Simulation summary

formula & space group & case & theory & remark & result & experimental value \\
\hline
Heusler MnCo2Si & Fm-3m & Ir substituting for Mn, 1 in 8 & DFT-PBEsol & - & lattice constant a 5.583 Å; mean distance from the doped site to its 8 nearest neighbours 2.463 Å; change in volume per atom 1.271 % & - \\
Zn6HgCd3S10 & No. 6 & - & DFT-PBEsol & - & energy of formation -0.7 eV per atom & - \\
CdPb5S6 & No. 164 & - & r2SCAN+rVV10+SOC & doubtful: it includes the strain energy of another functional's geometry & energy of formation -0.6 eV per atom & - \\
potassium chromium disulfide & No. 164 & (11-20) face, film 5.4 angstroms in thickness & hybrid DFT (HSE06) & - & largest spin moment on one atom 2.886 μB & - \\
Al3CuMo2 & No. 194 & - & PBEsol+DMFT & - & largest lasting moment of a d shell in the paramagnet 0.156 μB; largest instantaneous moment of a d shell 1.796 μB; mass enhancement of the quasiparticles 1.147 & - \\
TbRuGa3 & Pm-3m & neutral Ru vacancy, 30-atom cell, from the pure elements & MACE-MPA-0 (machine-learned potential) & - & defect formation energy 1.9 eV & - \\
NbTa2N3 & No. 194 & Ti at the Ta position (Ti(Ta)), 1 in every 16 substituted & hybrid DFT (HSE06) & - & density of states within about 0.4 eV of the Fermi level 0.208 states/eV per atom & - \\
Sn2Au3Yb2 & No. 12 & neutral Yb monovacancy (V(Yb)) (next to 7 Au, 6 Sn and 1 Yb), 42 atoms/cell & DFT (r2SCAN) & - & mean outward shift of the defect site's first shell of neighbours -0.075 Å; largest shift of a host atom 0.880 Å & - \\
SnGe & No. 8 & As at the Ge position (As(Ge)) (next to 2 Ge and 2 Sn), 1 in every 18 substituted & DFT-PBEsol & - & density of states within about 0.4 eV of the Fermi level 0.153 states/eV per atom & - \\
ZnHf4N2 & No. 11 & neutral H interstitial (H(i)), 28 atoms/cell & DFT (r2SCAN) & - & density of states within about 0.4 eV of the Fermi level 0.288 states/eV per atom & - \\
Ti4Fe5Ga & P4/mmm & (101) surface, 8.6 Å film & PET-OMat-S (machine-learned potential) & - & surface energy 2.6 J/m² & - \\
InGa2Se3 & C2/m & - & PET-OMAD-S+D3(BJ) (machine-learned potential) & - & energy of formation -0.5 eV per atom & - \\
CuPbAsS3 & Pmn21 & - & hybrid DFT (HSE06) & - & calculated widest gap near the Fermi level 1.746 eV; calculated gap between filled and empty levels 1.746 eV & band gap 1.33 eV (295 K) \\
MnP-type palladium monosilicide & No. 62 & - & r2SCAN-L & - & density of states within about 0.4 eV of the Fermi level 0.283 states/eV per atom & - \\
Fe2Ru3CoAl6 & Amm2 & - & PET-OMat-S (machine-learned potential) & - & bulk modulus 181 GPa & - \\
GaMnTiC & No. 186 & (10-10) face, film 10.2 angstroms in thickness & DFT (r2SCAN) & doubtful: the cell isn't fully relaxed & surface energy 2.3 J/m² & - \\
Zn3Ni2Y & No. 191 & Sr at the Y position (Sr(Y)), 1 in every 6 substituted & OFR2 & doubtful: it includes the strain energy of another functional's geometry & substitution energy 1.2 eV & - \\
CrMgO3 & No. 148 & (0001) face, film 9.1 angstroms in thickness & DFT-PBEsol & - & density of states within about 0.2 eV of the Fermi level 0.484 states/eV per atom; spin polarisation near the Fermi level 100 %; largest spin moment on one atom 2.001 μB & - \\
Pt3RhSr2Si4 & No. 115 & neutral native Rh interstitial (Rh(i)), 30-atom supercell, elemental reference states & DFT (r2SCAN) & - & defect formation energy 1.9 eV & - \\
Co2Hf5Sb & No. 69 & neutral Sb monovacancy (V(Sb)), 32-atom supercell, elemental reference states & rev-vdW-DF2 & doubtful: it includes the strain energy of another functional's geometry & defect formation energy 3.9 eV & - \\
La2AuSb4 & P-4m2 & Sn substituting for Sb (site 2 of 3), 12.5% Sn & DFT-PBEsol & doubtful & density of states within about 0.4 eV of the Fermi level 0.454 states/eV per atom & - \\
MgCdZnSe3 & P3m1 & (11-20) surface, 8.3 Å film & DFT-PBEsol & - & surface energy 0.4 J/m² & - \\
Al3NiSc3Si2 & - & thin film exposing the (10-10) face, ~11 Å thick, indexed on the ordered crystal's axes, outermost Sc replaced by Y & hybrid DFT (HSE06) & - & density of states within about 0.2 eV of the Fermi level 0.186 states/eV per atom & - \\
CaLaSe2 & I41/amd & (001) surface, 8.9 Å film & hybrid DFT (HSE06) & doubtful & work function 2.2 eV & - \\
Sn2Ni3Sb2 & No. 8 & (010) face, film 8.1 angstroms in thickness & DFT (r2SCAN) & - & work function 4.6 eV & - \\
W4VCN4 & No. 156 & F at the N position (F(N)) (site 4 of 4), 1 in every 16 substituted & r2SCAN+SOC & doubtful: it includes the strain energy of another functional's geometry & substitution energy 1.3 eV & - \\
Hf5MnFe4 & P4/mmm & - & DFT-PBEsol & - & lowest optical phonon at the zone centre (negative if imaginary) 45.98 cm⁻¹ & - \\
RuW2HfO8 & No. 35 & (010) face, film 3.4 angstroms in thickness & hybrid DFT (HSE06) & - & electron affinity 6.2 eV & - \\
In3As2Sb & No. 164 & neutral native Sb interstitial (Sb(i)), 24-atom supercell, elemental reference states & DFT (LDA) & - & defect formation energy 1.6 eV & - \\
GaMg2Ge & No. 11 & (010) face, film 7.9 angstroms in thickness & AM05 & doubtful: it includes the strain energy of another functional's geometry & surface energy 0.9 J/m² & - \\
sinoite (disilicon dinitride oxide) & - & Rh at the Si position (Rh(Si)), 1 in every 12 substituted & LAK & doubtful: it includes the strain energy of another functional's geometry & substitution energy 7.5 eV & - \\
TiSi2-type Al2Ru & - & Os at the Ru position (Os(Ru)), 1 in every 8 substituted & hybrid DFT (HSE06) & doubtful: the step to a band edge, which was taken from another method's bands, may not hold here & calculated widest gap near the Fermi level 0.662 eV; calculated gap between filled and empty levels 0.662 eV & undoped Al2Ru (Fddd): band gap 0.3 eV (polycrystal, 95% dense, Arrhenius fit of resistivity above 500 K) \\